ZnHgSTe (P3m1) by PET-OMat-S (machine-learned potential) → ΔE_f -0.34 eV atom⁻¹
CuAgIn5Sn (P4mm), superlattice, 1/1 stacking by r2SCAN meta-GGA → calculated E_gap 0.00 eV
SbGaSe2S, two-dimensional (2D) nanosheet, bilayer, one layer rotated by 180°, Se directly above S by HSEsol (remark: doubtful) → electron affinity 4.75 eV
zinc-blende GaN (F-43m) by r2SCAN meta-GGA → cell volume per atom 11.4 Å³/atom; vs measured: GaN (P63mc): volume = 11.52 Å³/atom (diffraction)
cubic perovskite LaAlO3 by DFT (PBE) → calculated E_gap 3.55 eV; vs measured: LaAlO3 (rhombohedral perovskite, R-3c): band gap = 5.5 eV (single crystal, 300 K, VUV optical absorption)
ZrSSe, two-dimensional (2D) nanosheet, bilayer, 0° twist, Se atop Se by PBE+D3(BJ) → bilayer binding energy 0.408 J m⁻²
GeBi2Te4, two-dimensional (2D) nanosheet by GLLB-SC → calculated E_gap 1.75 eV
TiSe2, two-dimensional (2D) nanosheet, bilayer, one layer rotated by 180°, Se directly above Ti by PBE+D3(BJ) → ionisation energy 5.92 eV